First-principles data

(010) orthorhombic GeSc₂SeTe₃ surface (Imm2, #44), film thickness 8.6 Å; rVV10; ionization potential (IP): 4.45 eV
(112̄0) rhombohedral ordered AlP₀.₇₅As₀.₂₅ surface (R3m, #160), film thickness 7.9 Å; hybrid DFT (HSE06); ionization potential (IP): 6.12 eV
Ti3O5 (Cmcm), (001) surface, 9.7 Å film; DFT (LDA); vacuum work function: 3.50 eV
vacancy-ordered double perovskite WRb₂Cl₆, neutral native W interstitial (Wᵢ), 36-atom cell, chemical potentials of the pure elements; SevenNet-0 (machine-learned potential); formation energy E_f: 4.10 eV
trigonal In₂AlGa₃N₆ (P31m, #157); SevenNet-0+D3(BJ) (machine-learned potential); Hill-averaged shear modulus GH: 76.89 GPa; polycrystalline Young's modulus (Hill): 200.8 GPa; maximum zone-centre phonon frequency ω_max of the modelled cell: 718.4 1/cm; mixing energy relative to GaAlN₂ and GaInN₂ in the P3m1 structure: -9.446 meV/atom; ν (Hill average): 0.305; empirically estimated Vickers hardness: 11.61 GPa
tetragonal Mg₂GeSiN₄ (I4̄, #82), neutral vacant Si site (Va_Si), 40-atom supercell; HSE06@PBE; calculated max. energy gap near EF: 1.764 eV; calculated energy gap between occupied and unoccupied states: 1.646 eV; total spin magnetic moment of the cell: 4 μ_B; largest single-site spin moment (m_max): 0.284 μ_B
rhombohedral AlInCo₄Fe₂ (R3̄m, #166); PET-OMat-S (machine-learned potential); Hill-averaged shear modulus GH: 74.90 GPa; polycrystalline Young's modulus (Hill): 196.8 GPa; elastic tensor component C11: 302.8 GPa; elastic tensor component C12: 121.1 GPa; elastic tensor component C13: 109.6 GPa; elastic tensor component C33: 299.6 GPa
triclinic Nb₃Ta₃P₂N₄ (P1, #1); PET-OMat-S (machine-learned potential); Hill-averaged shear modulus GH: 125.5 GPa; polycrystalline Young's modulus (Hill): 321.6 GPa; maximum zone-centre phonon frequency ω_max of the modelled cell: 511.6 1/cm; mixing energy relative to TaNbP₂ and TaNbN₂ in the C2 structure: 294.9 meV/atom; ν (Hill average): 0.282; longitudinal wave speed cL in a polycrystal: 6.386 km/s
monoclinic ordered Ga₀.₈Al₀.₂As (Cm, #8), neutral Ga on the As site (Ga_As) (site 1 of 5), 30-atom supercell; DFT (LDA); mean outward relaxation of the nearest neighbours around the defect: -0.015 Å; maximum displacement of a host atom from its unrelaxed position: 0.043 Å
monoclinic Al₂B₃P₅ (Cm, #8), Ge substitutional on B (Ge_B) (site 3 of 3), site fraction 1/9; DFT-PBEsol; cell parameter a: 11.79 Å; unit-cell parameter b: 3.472 Å; cell parameter along the c axis: 8.568 Å; average distance from the dopant site to its 4 nearest neighbors: 2.330 Å; change in average atomic volume: 3.390 %
orthorhombic ZnCd₃S₂Se₂ (Pmm2, #25); DFT (r2SCAN); cell parameter a: 4.130 Å; unit-cell parameter b: 8.367 Å; cell parameter along the c axis: 5.902 Å; crystallographic density Dx: 5.087 g/cm3; mean NN distance: 2.486 Å; average distance d_avg from Cd to the 4 nearest atoms: 2.595 Å
Li2AlGaO4 (Pc); DFT (r2SCAN); average distance d_avg from Ga to the 4 nearest atoms: 1.854 Å; average distance d_avg from Al to the 4 nearest atoms: 1.767 Å
wurtzite CuCl (P63mc), (11-20) surface, 3.8 Å film; DFT-PBE; mean NN distance: 2.239 Å; distance between the top and bottom atomic planes of the slab: 2.155 Å; minimum atomic pair distance r_min: 2.239 Å
hexagonal ordered In₀.₅Ga₀.₅Te (P6̄m2, #187); MACE-MPA-0+D3(BJ) (machine-learned potential); enthalpy of formation: -0.29 eV per atom
monoclinic ordered PtGe₀.₂₅Si₀.₇₅ (P2₁/m, #11), Ag substitutional on Pt (Ag_Pt) (next to 2 Ge, 4 Pt and 4 Si), 6.25% Ag substitution; DFT (r2SCAN); density of electronic states g(E) within roughly 0.4 eV on either side of the Fermi level: 0.264 states/eV per atom
As2O3 (Fdd2), sheet, 1 layer; PBE+D2; ionization potential (IP): 6.09 eV
hexagonal ordered Mo₀.₅W₀.₅S₂ (P6̄m2, #187), neutral W on the Mo site (W_Mo), 24-atom simulation cell, +1.6% equibiaxial strain parallel to (0001); HSE06@PBE (remark: doubtful: the step to a band edge, which was taken from another method's bands, may not hold here); calculated max. energy gap near EF: 1.268 eV; calculated energy gap between occupied and unoccupied states: 1.268 eV [expt.: undoped Mo0.5W0.5S2 (alloy, P63/mmc): band gap = 1.4 eV (photoluminescence at ambient conditions)]
trigonal AlMoSi (P3₂12, #153), Zn substitutional on Al (Zn_Al), site fraction 1/9; DFT (LDA) (remark: doubtful: it includes the strain energy of another functional's geometry); energy of substitution: 1.02 eV
(010) orthorhombic Ta₂O₅ surface (Cmmm, #65), film thickness 19.7 Å; DFT (r2SCAN); surface energy γ: 0.79 J/m²
ZnGeN2 (R3m), (11-20) surface, 8.1 Å film; r²SCANh; ionization potential (IP): 5.99 eV
rhombohedral SnPbSTe (R3m, #160); DFT-PBE; cell parameter a: 4.388 Å; cell parameter along the c axis: 21.60 Å; crystallographic density Dx: 6.716 g/cm3; mean NN distance: 3.021 Å; minimum atomic pair distance r_min: 2.960 Å
BiSbSe3 (R3m), sheet, 3 layers; HSEsol; calculated energy band gap: 0.50 eV
cubic TiTa₃C₄ (Pm3̄m, #221), Nb substitutional on Ti (Nb_Ti), site fraction 1/4; DFT-PBE (remark: doubtful); density of electronic states g(E) within roughly 0.4 eV on either side of the Fermi level: 0.339 states/eV per atom
monoclinic GeSiN₂O (Cc, #9); hybrid DFT (HSE06); calculated energy band gap: 5.50 eV
CaWO4 (I41/a), (001) surface, 11.5 Å film; DFT-PBE; electron affinity: 3.64 eV
InAs (Pa-3), (001) surface, 11.3 Å film; DFT (r2SCAN); ionization potential (IP): 5.01 eV [expt.: InAs (F-43m): ionisation energy = 5.3 eV (photoemission threshold)]
hcp Zn (P6₃/mmc, #194); DFT-PBEsol; ρλ product along [001]: 8.777 10⁻¹⁶ Ω m²
La2CuO4 (Fmmm); PBE+U; density of electronic states g(E) within roughly 0.4 eV on either side of the Fermi level: 0.210 states/eV per atom
trigonal ZnSiN₂ (P3m1, #156); PET-OMAD-S (machine-learned potential); elastic tensor component C44: 75.63 GPa
rhombohedral SbNiO₃ (R3, #146), neutral vacant Sb site (Va_Sb) (site 1 of 2), 40-atom supercell; RPBE (remark: doubtful); total spin magnetic moment of the cell: 0.263 μ_B; largest single-site spin moment (m_max): 1.481 μ_B
ReMoO6 (P4mm), V substituting for Mo, 1 in 4; DFT-PBE; cell parameter a: 5.297 Å; cell parameter along the c axis: 3.933 Å; average distance from the dopant site to its 6 nearest neighbors: 1.920 Å; change in average atomic volume: 0.179 %
(110) tetragonal ordered CdS₀.₅Se₀.₅ surface (P4/mmm, #123), film thickness 5.5 Å; RPBE; electron affinity: 4.22 eV